{"compound": "ZrSSe(010) slab", "space_group": "Pnma, #62", "system": "5.8 Å thick film", "method": "PBEsol", "E_surf [J/m²]": 0.95}
{"compound": "Ca2MnN3(001) slab", "space_group": "P-1, #2", "system": "11.5 Å thick film", "method": "PET-OMat-S (machine-learned potential)", "E_surf [J/m²]": 0.96}
{"compound": "ordered Cd0.875Hg0.125S0.875Se0.125", "space_group": "Cm, #8", "method": "evGW0@r2SCAN", "calculated maximum gap around the Fermi energy [eV]": 1.583, "calculated energy gap between occupied and unoccupied states [eV]": 1.583}
{"compound": "ZnCN2", "space_group": "I-42d, #122", "experiment": "volume = 13.16 Å³/atom (293 K, diffraction)", "method": "r2SCAN+D3(BJ)", "average volume per atom [Å^3/atom]": 12.8}
{"compound": "In8N3As5", "space_group": "Pmm2", "system": "neutral In vacancy (site 2 of 5), 32-atom cell, from the pure elements", "method": "r2SCAN", "energy of formation [eV]": 3.76}
{"compound": "AsP", "system": "neutral vacancy on the arsenic sublattice in a sheet, periodic cell with 32 atoms", "method": "HSE06", "remark": "doubtful: a missing or small moment may come from starting with too little spin, or none", "workfunction [eV]": 5.60}
{"compound": "α-YSF", "space_group": "P4/nmm", "system": "(100) surface, 14.9 Å film", "method": "r2SCAN", "E_surf [J/m²]": 0.90}
{"compound": "TaTe4", "space_group": "C2/c, #15", "system": "substitutional manganese on the tantalum site, sublattice concentration 1/6", "method": "MS-PBEl", "remark": "doubtful: the moment doesn't fit the electron count, so bands are partly filled on this k-mesh", "net magnetic moment of the simulation cell (spin only) [μ_B]": 3.745, "largest on-site spin moment [μ_B]": 3.808}
{"compound": "Ge2Mg2Se2STe", "space_group": "Cm", "method": "PBEsol", "hole effective mass (harmonic mean over directions) [m_e]": 0.225, "median optical transition energy [eV]": 2.572, "enthalpy of mixing ΔH_mix from the Cm end members Ge2Mg2S3Te and Ge2Mg2Se3Te [meV per atom]": 7.895}
{"compound": "π-phase Mg3FeAl9Si5", "system": "substitutional copper on the aluminum site (3-fold site), sublattice concentration 1/18", "method": "HSE06", "remark": "doubtful: it includes the strain energy of another functional's geometry", "ΔE_sub [eV]": 0.27}
{"compound": "V2Mn3Al", "space_group": "P4/mmm", "system": "(101) surface, 8.2 Å film", "method": "SOGGA", "remark": "doubtful", "near-Fermi-level density of states (DOS, window half-width ≈ 0.2 eV) [states/eV per atom]": 0.806, "spin polarisation near the Fermi level [%]": -27.14, "largest on-site spin moment [μ_B]": 3.528}
{"compound": "Bi2STeI2", "space_group": "Pm, #6", "system": "2D form, layer number N = 1", "method": "HISS+SOC", "remark": "doubtful", "ionization potential [eV]": 6.69}
{"compound": "Cu2HgSnS2Te2", "space_group": "Fmm2, #42", "system": "substitutional zinc on the mercury site, sublattice concentration 1/4", "method": "MACE-MPA-0 (machine-learned potential)", "ΔE_sub [eV]": -0.82}
{"compound": "VCu2(001) slab", "space_group": "I4/mmm, #139", "system": "11.3 Å thick film", "method": "AM05", "near-Fermi-level density of states (DOS, window half-width ≈ 0.2 eV) [states/eV per atom]": 1.057}
{"compound": "Cs2PdBi2(010) slab", "space_group": "Cmcm, #63", "system": "7.6 Å thick film", "method": "r2SCAN+D3(BJ)", "ionization potential [eV]": 2.42}
{"compound": "CoPt4", "space_group": "I4/m", "system": "(110) surface, 4.3 Å film", "method": "PBEsol+SOC", "workfunction [eV]": 5.53}